First-principles data

ZrNb3C4 (space group R-3m, #166) was studied in r2SCAN, where its a equals 3.205 Å and its c-axis lattice parameter equals 31.44 Å. A (11-20) film of CdSiAs2 (about 8 Å thick (on the ordered crystal's own axes)) was studied in PBE, where its a equals 7.206 Å, its b-axis length equals 7.271 Å, its mean nearest-neighbor separation equals 2.409 Å and its z_max − z_min of the atomic positions equals 7.560 Å. Carbon-site boron (B_C) (site 1 of 2) in Zr4C3N (space group R-3m, #166) (8.33% B-doped) was studied in PBE, where its a equals 3.322 Å, its c-axis lattice parameter equals 32.51 Å, its ⟨d⟩ from the doped site to its 6 NNs equals 2.369 Å and its relative variation of the volume per atom equals 0.634 %. In2GaAsP2 (space group Cc) was studied in r2SCAN, where its a equals 7.131 Å, its b-axis length equals 12.36 Å, its c-axis lattice parameter equals 7.092 Å and its angle β between the conventional lattice vectors a and c equals 109.2 degrees. Within PBEsol, FeB (space group Cmcm, #63) is found to have an a of 2.839 Å, a b-axis length of 7.396 Å, a c-axis lattice parameter of 2.949 Å, a D_calc of 7.151 g/cc, a mean nearest-neighbor separation of 1.962 Å and a separation of the closest pair of atoms of 1.814 Å. When it is measured, a = 2.951, b = 7.564, c = 2.953 Å (powder, X-ray diffraction, on the paper's own axes). When FeB (Pnma) is measured, the density is 6.75 g/cm³. Cobalt-site nickel (Ni_Co) (site 2 of 2) in NbCo2 (space group R-3m, #166) (+0.5% equibiaxial strain parallel to (111), Ni doping level 25%) was studied in PBEsol, where its a equals 4.716 Å, its c-axis lattice parameter equals 11.52 Å, its ⟨d⟩ from the doped site to its 6 NNs equals 2.353 Å and its relative variation of the volume per atom equals 0.526 %. Within PBE, Fe2P (space group P-62m, #189) is found to have an a of 5.801 Å and a c-axis lattice parameter of 3.430 Å. In the lab, it shows a = 5.864, c = 3.46 Å (C22 type, X-ray diffraction). Lead-site germanium (Ge_Pb) in Ta6SnPb (space group Pm-3, #200) (1 out of 4) was studied in PBEsol, where its a equals 5.264 Å, its ⟨d⟩ from the doped site to its 12 NNs equals 2.856 Å and its relative variation of the volume per atom equals -1.201 %. Cadmium-site gallium (Ga_Cd) in CdHgSe2 (space group P3m1, #156) (1 out of 9) was studied in PBEsol, where its a equals 4.342 Å, its c-axis lattice parameter equals 6.999 Å, its ⟨d⟩ from the doped site to its 4 NNs equals 2.478 Å and its relative variation of the volume per atom equals -0.372 %. Within PBEsol, silver subfluoride (Ag2F) is found to have an a of 2.947 Å and a c-axis lattice parameter of 5.740 Å. As measured, it has a = 3.01, c = 5.72 Å (CdI2 type (C6)). Within PBEsol, CoNiSi2 (space group P21, #4) is found to have an a of 4.413 Å, a b-axis length of 4.420 Å, a c-axis lattice parameter of 4.423 Å, a D_calc of 6.689 g/cc, a mean nearest-neighbor separation of 2.318 Å and an angle β between the conventional lattice vectors a and c of 90.24 degrees. Within r2SCAN, NaCl-type ScP is found to have an a of 5.324 Å, a D_calc of 3.341 g/cc, a mean nearest-neighbor separation of 2.662 Å and a mean P–neighbor distance (6 nearest neighbors) of 2.662 Å. Experiment gives ScP (Fm-3m) a = 5.312 Å (X-ray diffraction) and a density of 3.28 g/cm³ (X-ray). NbWMo2S8 (space group P-6m2, #187) was studied in PBE+D3(BJ), where its a equals 3.188 Å and its c-axis lattice parameter equals 24.07 Å. Within PBEsol, Ga2AlSbAs2 (space group P3m1, #156) is found to have an a of 4.114 Å, a c-axis lattice parameter of 10.10 Å, a D_calc of 4.913 g/cc, a mean nearest-neighbor separation of 2.481 Å and a mean Ga–neighbor distance (4 nearest neighbors) of 2.516 Å. A slab model of the (110) surface of Fe (thickness ≈ 11 Å) was studied in PBEsol (remark: doubtful), where its a equals 2.406 Å, its b-axis length equals 3.403 Å, its mean nearest-neighbor separation equals 2.329 Å and its z_max − z_min of the atomic positions equals 9.365 Å. Within r²SCAN+D3(BJ), Mg3ICl5 (space group P31m, #157) is found to have an a of 6.403 Å, a c-axis lattice parameter of 6.274 Å, a D_calc of 2.811 g/cc, a mean nearest-neighbor separation of 2.527 Å and an avg. interlayer spacing of 6.274 Å.